DFT results

| Compound | Symmetry | System | Method | Remark | Result | experiment |
|---|---|---|---|---|---|---|
| orthorhombic caesium triborate | No. 19 | single point on the r2SCAN geometry | G₀W₀@HSE06 | - | theoretical minimum direct band gap 9.29 eV | optical gap = 7.42 eV (absorption edge) |
| double hexagonal close-packed lanthanum metal | - | - | optB88-vdW | - | V/N 35.9 Å3/atom | volume = 37.42 Å³/atom (diffraction) |
| orthorhombic Ba<sub>2</sub>YInSe<sub>5</sub> | No. 36 | based on the r²SCAN-rVV10 crystal structure | G₀W₀@HSE06 | - | theoretical minimum direct band gap 2.69 eV | band gap = 2.31 eV (powder, diffuse reflectance) |
| tetragonal Cs<sub>2</sub>PdSe<sub>8</sub> | No. 142 | - | HSE06 | - | theoretical minimum direct band gap 2.22 eV | - |
| monoclinic HfB<sub>2</sub>O<sub>5</sub> | No. 14 | - | vdW-DF3-opt2 | - | E<sub>form</sub> -3.01 eV atom⁻¹ | - |
| monoclinic lead(II) chromate | No. 14 | - | BLYP | - | theoretical minimum direct band gap 2.06 eV | band gap = 2.3 eV (monazite, monoclinic P21/n, optical absorption) |
| Ca2InNbO6 | P21/c | - | PBE+D3 | of the electrons alone, at long wavelengths | refractive index 2.19; double refraction 0.0329 | - |
| orthorhombic Sr<sub>2</sub>Bi<sub>2</sub>O<sub>5</sub> | No. 62 | - | MS2 | - | cell length a 14.277 angstrom; lattice constant b 6.171 angstrom; unit-cell edge length c 7.666 angstrom | a = 14.307 Å (powder XRD, on the paper's own axes) |
| tetragonal CoGa<sub>3</sub> | No. 136 | - | BEEF-vdW | - | V/N 16.3 Å3/atom | volume = 15.33 Å³/atom (diffraction) |
| orthorhombic BaLa<sub>2</sub>In<sub>2</sub>Se<sub>7</sub> | No. 55 | - | r2SCAN | - | cohesive energy 4.41 eV atom⁻¹ | - |
| CdCl2-type nickel diiodide | - | - | vdW-DF-cx | - | V/N 27.3 Å3/atom | - |
| CsBi3Se5 | Pnma | - | vdW-DF-cx | - | E<sub>form</sub> -0.59 eV atom⁻¹ | - |
| rutile magnesium difluoride | No. 136 | - | HSEsol | - | aggregate shear modulus 55.2 GPa; isotropic Young's modulus 141 GPa; effective isotropic Poisson ratio 0.278; elastic stiffness constant C<sub>11</sub> 144 GPa; elastic stiffness constant C<sub>12</sub> 95.4 GPa; elastic stiffness constant C<sub>13</sub> 66.7 GPa | shear modulus = 54.5 GPa (polycrystal), Young's modulus = 138 GPa (298 K), Poisson's ratio = 0.269, C11 = 140.2 GPa (sellaite, single crystal), C12 = 90.03 GPa (single crystal, 300 K), C13 = 62.9 GPa (sellaite, single crystal) |
| lanthanum orthoferrite (LaFeO<sub>3</sub>) | - | - | revPBE+D3 | - | V/N 12.2 Å3/atom | volume = 12.14 Å³/atom (275 K, diffraction) |
| triclinic cupric tungstate | - | - | PBE+U | - | compression modulus 78 GPa | bulk modulus = 139 GPa |
| rutile cobalt difluoride | - | - | r²SCAN+D4 | - | E<sub>form</sub> -2.25 eV atom⁻¹ | formation enthalpy = -2.27 eV/atom (298 K) |
| Mn3O4 | I41/amd | - | vdW-DF2, Reuss's bound, as under hydrostatic pressure | - | compression modulus 105 GPa | bulk modulus = 137 GPa (hausmannite, powder, isothermal, K' assumed 4, diamond anvil cell XRD) |
| orthorhombic chromous orthosilicate | No. 70 | - | vdW-DF-cx | - | cell length a 5.708 angstrom; lattice constant b 9.514 angstrom; unit-cell edge length c 11.034 angstrom | a = 5.7, b = 9.585, c = 11.165 Å (diffraction, on the paper's own axes) |
| monoclinic Tl<sub>2</sub>SnS<sub>3</sub> | No. 12 | - | BLYP | - | theoretical minimum direct band gap 1.03 eV | band gap = 1.44 eV (monoclinic) |
| LaSbS2Br2 | P21/c | on the r2SCAN+rVV10 structure | r²SCAN with spin-orbit coupling | - | theoretical bandgap 2.40 eV | - |
| ZrCl4 | P2/c | - | r²SCAN+rVV10 | - | E<sub>form</sub> -2.16 eV atom⁻¹ | formation enthalpy = -2.0325 eV/atom (polycrystal, 298.15 K, chlorination calorimetry) |
| monoclinic K<sub>3</sub>Nb<sub>2</sub>AsSe<sub>11</sub> | No. 9 | - | PBEsol | - | theoretical bandgap 1.06 eV | - |
| zincblende copper monobromide | - | - | BLYP | - | static dielectric constant κ 11.8 | static permittivity = 8 (ZnS type) |
| monoclinic calcium pyrotantalate | No. 5 | - | revPBE+D3 | - | high-frequency relative permittivity 4.62 | - |
| frankdicksonite (barium difluoride) | - | - | r2SCAN | - | cohesive energy 5.43 eV atom⁻¹ | cohesive energy = 366.7 kcal/mol |
| monoclinic Ba<sub>2</sub>ZnV<sub>2</sub>O<sub>8</sub> | No. 14 | - | optB86b-vdW | - | cell length a 7.886 angstrom; lattice constant b 16.129 angstrom; unit-cell edge length c 6.171 angstrom; β 90.39 ° | - |
| LHO pyrochlore | - | - | HSEsol | without LO-TO splitting | highest optical phonon frequency at Γ 775 1/cm | highest zone-centre phonon = 755 cm⁻¹ (pyrochlore, powder, highest Raman-active mode, F2g, Raman spectroscopy) |
| orthorhombic nickel orthovanadate | No. 64 | - | MS2 | - | compression modulus 144 GPa | bulk modulus = 139 GPa (kagome staircase, orthorhombic, 298 K, third-order Birch-Murnaghan fit, hydrostatic data up to 7.6 GPa, synchrotron powder XRD) |
| jamesonite (Pb<sub>4</sub>FeSb<sub>6</sub>S<sub>14</sub>) | - | - | MS2 | - | V/N 23.5 Å3/atom | volume = 24.27 Å³/atom (296 K, diffraction) |
| cubic boron monoarsenide | - | - | vdW-DF-cx | - | TO phonon frequency at Γ 685 1/cm | zone-centre TO phonon = 704 cm⁻¹ (zincblende, 11B-dominated mode in natural-isotope BAs, no LO-TO splitting observed, Raman spectroscopy) |
| H-phase Ti<sub>2</sub>CS | - | - | r²SCAN+D4 | - | elastic stiffness constant C<sub>33</sub> 385 GPa; elastic stiffness constant C<sub>44</sub> 169 GPa; elastic stiffness constant C<sub>66</sub> 127 GPa | - |
| baryte (barium sulphate) | - | - | PBE0 | - | compression modulus 54 GPa | bulk modulus = 55 GPa (barite, single crystal, 298 K, adiabatic) |